Calculated properties

TM predicts that the (110) surface of Ta2Pt in I4/mmm (9.9 Å film) has a theoretical electronic band gap of 0.00 eV.
r²SCAN predicts that monoclinic Zn$_{4}$SiGe$_{3}$O$_{12}$ in Cm (remark: doubtful) has a harmonic mean of the directional hole effective masses of 2.073 mₑ.
HSE06+D3(BJ) predicts that trigonal Zr$_{2}$Pt$_{2}$Se$_{7}$Te in P3m1 has a N(E) within ~0.4 eV of E$_{F}$ of 0.106 states/eV per atom.
HSE gives a neutral Sn-on-Au antisite defect (Sn$_{\mathrm{Au}}$) (next to 3 Bi, 2 Cu and 3 Sn) in trigonal Au$_{2}$Cu$_{2}$Sn$_{3}$Bi in P3m1 (32-atom cell) a N(E) within ~0.4 eV of E$_{F}$ of 0.358 states/eV per atom.
DFT-LDA predicts that the (100) facet of monoclinic ScHf$_{2}$Zn$_{9}$ in C2/m (8.4 Å film) has a work function of 3.86 eV.
GGA-PBEsol gives the (110) facet of rutile-type molybdenum dioxide (13.9 Å film) a N(E) within ~0.2 eV of E$_{F}$ of 0.431 states/eV per atom.
r²SCAN gives a neutral In interstitial (In$_{\mathrm{i}}$) in tetragonal RuIn$_{2}$ in P4/mmm (24-atom cell, In-rich) a defect formation enthalpy ΔH$_{f}$ of 1.82 eV.
MACE-MPA-0 (machine-learned potential) predicts that the (100) facet of tetragonal CaRh$_{2}$GaGe in I4mm (6.2 Å film) has a γ$_{surf}$ of 1.28 J/m2.
r²SCAN predicts that the (11$\bar{2}$0) facet of rhombohedral Hf$_{2}$PtNiSi$_{2}$ in R3m (10.4 Å film) has a γ$_{surf}$ of 2.31 J/m2.
r²SCAN predicts that the neutral Sr vacancy (V$_{\mathrm{Sr}}$) (site 2 of 2) in tetragonal Sr$_{8}$BiSb$_{5}$ in I$\bar{4}$ (28-atom cell) has a N(E) within ~0.4 eV of E$_{F}$ of 0.784 states/eV per atom.
PBEsol+DMFT predicts that orthorhombic V$_{2}$TaNbO$_{8}$ in Immm has a theoretical electronic band gap of 1.07 eV.
PET-OMAD-S (machine-learned potential) gives W on the Nb site (W$_{\mathrm{Nb}}$) (site 2 of 2) in monoclinic Ti$_{2}$Si$_{3}$Nb$_{2}$C$_{7}$ in Cm (1 in 6) a substitution energy E$_{sub}$ of 0.68 eV.
TM gives cubic CsCdCl3 in Pm-3m a theoretical widest band gap in the vicinity of the Fermi level of 2.156 eV and a theoretical ε(lowest unoccupied) − ε(highest occupied) of 2.156 eV. As measured, CsCdCl3 (P63/mmc) has an optical gap of 4.75 eV (optical absorption).
HSE predicts that orthorhombic TiIrO$_{4}$ in Pmn2$_{1}$ (remark: doubtful: the average over energy may be far from the value at the Fermi level itself, and can even change the other way) has a N(E) within ~0.4 eV of E$_{F}$ of 0.237 states/eV per atom.
v2-sregTM gives Lu on the Sc site (Lu$_{\mathrm{Sc}}$) in tetragonal Sc$_{4}$TiAl$_{3}$ in P4/mmm (1 in 16) a N(E) within ~0.4 eV of E$_{F}$ of 0.693 states/eV per atom, a spin polarization P close to the Fermi level of 8.35 %, a cell spin magnetic moment of 12.57 μ_B and a maximum local spin moment of 1.497 μ_B.
r2SCAN+rVV10+SOC gives the (101) facet of tetragonal Ta$_{8}$Mo in I4/mmm (12.3 Å film) (remark: doubtful: it includes the strain energy of another functional's geometry) a γ$_{surf}$ of 3.22 J/m2.
GGA-PBEsol predicts that tetragonal Y$_{4}$Al$_{2}$O in I4/mmm has a B$_{0}$ of 72 GPa.
HISS predicts that the (110) facet of monoclinic Ta$_{3}$MoN$_{4}$ in P2/m (7.5 Å film) (remark: doubtful: it includes the strain energy of another functional's geometry) has a γ$_{surf}$ of 2.65 J/m2.
HSE gives rhombohedral Ag$_{3}$CuCo$_{2}$Sn$_{2}$ in R$\bar{3}$m (remark: doubtful) a spin polarization P close to the Fermi level of -24.73 % and a maximum local spin moment of 1.863 μ_B.
HSE predicts that the (101) facet of tetragonal ZrPd$_{5}$In$_{4}$ in P4/mmm (6.5 Å film) has a theoretical electronic band gap of 0.00 eV.
vdW-DF2 predicts that Nb on the Ta site (Nb$_{\mathrm{Ta}}$) in tetragonal TaW$_{2}$Mo in P4/mmm (1 in 8) has a N(E) within ~0.4 eV of E$_{F}$ of 0.452 states/eV per atom.
PET-MAD-S 1.6 (machine-learned potential) predicts that monoclinic Cu$_{2}$ZnSiS$_{3}$Se in Cm has an atomic volume of 18.7 Å3/atom.
r²SCAN gives the (001) surface of CoNi2Al2 in I4/mmm (21.5 Å film) a γ$_{surf}$ of 2.49 J/m2.
HSE gives the (100) facet of monoclinic Ca$_{3}$HfZr$_{2}$N$_{6}$ in C2/m (21.1 Å film) a theoretical electronic band gap of 1.44 eV.